According to MS-B86bl, chalcopyrite CuAlSe2 (biaxially strained by +3% in the (100) plane) has a calculated minimum direct band gap of 1.155 eV. In experiments on unstrained CuAlSe2 (chalcopyrite, I-42d), the band gap is 2.67 eV.

At the SevenNet-l3i5 (machine-learned potential) level, MgCu5S5Se [P3m1, No. 156] shows a volume of 18.8 Å³/atom.

According to WC, Rh2MnIn [P4/mmm] (spins parallel) has a volume of 15.0 Å³/atom.

At the AM05 level, CdPb4Se3Te2 [Cm, No. 8] shows a hole conductivity effective mass (directional harmonic mean) of 0.181 mₑ.

At the LDA level, FeRhNi2 [P4/mmm, No. 123] shows a calculated band gap Eg of 0.00 eV.

At the HSE06 level, KHCl2 [R-3m, No. 166] (remark: doubtful: it includes the strain energy of another functional's geometry) shows a formation energy per atom of -1.30 eV per atom.

According to r²SCAN, PbSrBiSbO6 [F-43m] has a formation energy per atom of -1.76 eV per atom.

According to RPA@r²SCAN, SrAl2SnO6 [P-3m1, No. 164] has a formation energy per atom of -2.65 eV per atom.

According to rVV10, AsCl5 [P2_1/c, No. 14] (remark: doubtful) has a hole conductivity effective mass (directional harmonic mean) of 3.096 mₑ.

According to WC, Ba2ZnAg3Sn4 [P-4m2] (remark: doubtful: it includes the strain energy of another functional's geometry) has a formation energy per atom of -0.44 eV per atom.

According to GGA-PBEsol, Fe4O5 [Cmcm] (remark: not the ground state) has a near-Fermi-level density of states (DOS, window half-width ≈ 0.4 eV) of 0.748 states/eV per atom, an electron spin polarization in an energy window around EF of -65.24 % and a maximum local spin moment of 3.622 Bohr magnetons.

At the r²SCAN+D3(BJ) level, ordered AlSe0.5S0.5 [Cm, No. 8] shows an average nearest-neighbor distance at the 4-coordinate Al site of 2.432 angstrom.

According to MACE-MPA-0 (machine-learned potential), ordered Ba0.25Sr0.5Ca0.25MgCd2Co [I4/mmm, No. 139] has a lowest zone-centre optic mode frequency (negative when imaginary) of -35.63 cm⁻¹.

At the HSE06+D3 level, CO2 [Pbcn, No. 60] (under 8 GPa pressure) shows a lowest zone-centre optic mode frequency (negative when imaginary) of -33.57 cm⁻¹.

According to evGW0@r²SCAN, CH3F [P2_1/c, No. 14] has a calculated minimum direct band gap of 12.12 eV.

According to evGW0@r²SCAN, ordered CsHgBrI1.5Cl0.5 [Pm, No. 6] has a calculated minimum direct band gap of 4.302 eV.

At the optPBE-vdW level, 3R-NbS2 shows an incompressibility of 45 GPa. When it is measured, the bulk modulus is 57 GPa (3-layer polytype, powder X-ray diffraction in a diamond anvil cell to 14 GPa).

At the MACE-MPA-0 (machine-learned potential) level, VNiSi3 [P2/m, No. 10] (remark: without LO-TO splitting) shows a highest-frequency Γ mode without LO–TO splitting of 433 cm⁻¹.

According to GGA-PBEsol, Mn8CoNi3Al4 [P-43m, No. 215] (+0.8% [110] uniaxial strain) (remark: doubtful) has a calculated band gap Eg of 0.00 eV.

According to MACE-MPA-0 (machine-learned potential), BaPdPt2O6 [Cmmm, No. 65] (in the SrPdPt2O6 lattice) has a Hill-averaged shear modulus GH of 44.90 GPa, a Young's modulus E in the Hill approximation of 124.6 GPa, a Poisson's ratio (Hill) of 0.388, a polycrystalline longitudinal sound velocity of 5.073 km s⁻¹, a speed of sound (shear waves, polycrystal) of 2.170 km s⁻¹ and a θD^el of 312.9 K.

According to r²SCAN+D3(BJ), Bi2Te3-type In2Te3 (under 2 GPa pressure) has a near-Fermi-level density of states (DOS, window half-width ≈ 0.2 eV) of 0.211 states/eV per atom.

According to r²SCAN, Sc2MnTeO8 [Cmmm, No. 65] (antiferromagnetic order between adjacent (110) planes) has a net magnetization of 0.00 μ_B/atom.

At the GGA-PBEsol level, ordered In0.5Al0.5P0.5Sb0.5 [P2_1/m, No. 11] (biaxially strained by +1% in the (001) plane) shows a volume of 22.5 Å³/atom.

According to mTASK, ordered Cs0.4Na0.6Br [C2/m, No. 12] (in the Rb2Na3Br5 lattice) (remark: doubtful) has a hole conductivity effective mass (directional harmonic mean) of 3.115 mₑ.